crystal & space group & system & measured & method & remark & result \\
\hline
CrAuSe$_{4}$ & No. 10 & - & - & r2SCAN & - & lattice constant a 5.088 Å; lattice constant b 3.715 Å; lattice constant c 7.200 Å; density 6.896 g/cm³; mean distance to the nearest neighbour 2.480 Å; β of the conventional cell 91.89 ° \\
CaAg4Sb2 & R-3m & - & - & r2SCAN & - & lattice constant a 4.716 Å; lattice constant c 24.38 Å; density 7.586 g/cm³; mean distance to the nearest neighbour 2.880 Å \\
SrMg$_{2}$In & No. 216 & - & - & r2SCAN & - & lattice constant a 7.575 Å; density 3.837 g/cm³; mean distance to the nearest neighbour 3.280 Å \\
InGa$_{3}$AsBi$_{3}$ & No. 38 & (001) plane strained biaxially by +1% & - & r2SCAN & - & lattice constant a 4.495 Å; lattice constant b 8.973 Å; lattice constant c 12.45 Å; density 6.786 g/cm³; mean distance to the nearest neighbour 2.638 Å; shortest distance from Ga to its first shell of neighbours 2.516 Å \\
BeCN$_{2}$ & No. 122 & - & - & r2SCAN & - & lattice constant a 7.721 Å; lattice constant c 5.063 Å; density 2.158 g/cm³; mean distance to the nearest neighbour 1.347 Å; shortest distance from C to its first shell of neighbours 1.222 Å; longest distance from C to its first shell of neighbours 1.222 Å \\
In2O3 & C2/m & - & - & r2SCAN & doubtful: two programs disagree under PBEsol & lattice constant a 12.12 Å \\
Sc2In2AlN5 & R3m & - & - & r2SCAN & - & lattice constant a 3.180 Å; lattice constant c 38.59 Å; density 6.140 g/cm³; mean distance to the nearest neighbour 2.216 Å \\
ScAlN$_{2}$ & No. 156 & (11$\bar{2}$0) plane strained biaxially by +2% & - & r2SCAN & - & lattice constant a 3.360 Å; lattice constant c 5.287 Å; density 3.270 g/cm³; mean distance to the nearest neighbour 1.950 Å; shortest distance from Al to its first shell of neighbours 1.890 Å; longest distance from Al to its first shell of neighbours 2.017 Å \\
Ba$_{2}$AuP & No. 225 & (111) plane strained biaxially by -0.75% & - & r2SCAN & - & lattice constant a 7.861 Å; density 6.874 g/cm³; mean distance to the nearest neighbour 3.392 Å; shortest distance from Ba to its first shell of neighbours 3.392 Å; longest distance from Ba to its first shell of neighbours 3.439 Å; strain normal to the (111) plane 0.698 % \\
TiAg$_{3}$ & No. 194 & (0001) plane strained biaxially by +2% & - & PBEsol & - & lattice constant a 5.889 Å; lattice constant c 4.546 Å; density 9.036 g/cm³; mean distance to the nearest neighbour 2.831 Å; shortest distance from Ag to its first shell of neighbours 2.831 Å; longest distance from Ag to its first shell of neighbours 2.967 Å \\
Ta4CoCuAl4 & Amm2 & - & - & r2SCAN & - & lattice constant a 4.020 Å; lattice constant b 4.020 Å; lattice constant c 18.91 Å; density 10.37 g/cm³; mean distance to the nearest neighbour 2.668 Å \\
Na$_{2}$LaScSeS$_{3}$ & No. 6 & (010) plane strained biaxially by +1% & - & r2SCAN & - & lattice constant a 7.092 Å; lattice constant b 4.016 Å; lattice constant c 7.162 Å; density 3.507 g/cm³; mean distance to the nearest neighbour 2.764 Å; shortest distance from Se to its first shell of neighbours 2.780 Å \\
Pt$_{3}$CuAl$_{2}$ & No. 156 & (0001) plane strained biaxially by +1.2% & - & r2SCAN & - & lattice constant a 2.867 Å; lattice constant c 12.54 Å; density 13.07 g/cm³; mean distance to the nearest neighbour 2.550 Å; shortest distance from Cu to its first shell of neighbours 2.610 Å; longest distance from Cu to its first shell of neighbours 2.867 Å \\
IrSbTe & No. 31 & - & IrSbTe (pyrite type, P213): density 11.2 g/cm³ (298 K, ordered, X-ray density) & PBEsol & - & lattice constant a 4.058 Å; lattice constant b 5.269 Å; lattice constant c 6.398 Å; density 10.72 g/cm³; mean distance to the nearest neighbour 2.620 Å; mean distance from Sb to its 4 nearest neighbours 2.688 Å \\
K2Li4BiSb & Pmm2 & -2.25% uniaxial strain along [001] & - & HSE06 & - & lattice constant a 4.798 Å; lattice constant b 7.234 Å; lattice constant c 6.451 Å; density 3.238 g/cm³; mean distance to the nearest neighbour 2.961 Å; shortest distance from K to its first shell of neighbours 3.442 Å \\
SrZrO$_{3}$ & No. 62 & - & a = 5.811, b = 8.196, c = 5.791 Å (diffraction, on the paper's own axes), density 5.48 g/cm³ & r2SCAN & - & lattice constant a 5.839 Å; lattice constant b 8.209 Å; lattice constant c 5.794 Å; density 5.425 g/cm³; mean distance to the nearest neighbour 2.184 Å; shortest distance from Sr to its first shell of neighbours 2.521 Å \\